DFT results

Calculations on V6WRh (space group Cmmm) with r²SCAN yield a colour CIELAB (L*) of 82, a colour CIELAB (a*) of 1, a colour CIELAB (b*) of 3 and a colour CIELAB (C*) of 3.
With r²SCAN, we obtain for HO$_{7}$P$_{2}$Tl (space group P2$_{1}$/c) a mean Bader basin volume (Tl) of 15.3 Å³, a mean Bader basin volume (H) of 1.7 Å³, a mean Bader basin volume (P) of 2.9 Å³ and a mean Bader basin volume (O) of 16.5 Å³.
Calculations on C$_{15}$H$_{9}$BrN$_{6}$O$_{8}$ (space group P$\bar{1}$) with r2SCAN+rVV10 yield a formation energy of -0.1 eV per atom.
Experiment gives AgBiS2 (alloy, Fm-3m) a band gap of 0.79 eV (photothermal deflection spectroscopy). With HSE06, we obtain for silver bismuth sulphide (AgBiS$_{2}$) (space group R$\bar{3}$m) a calculated band gap of 1.9 eV.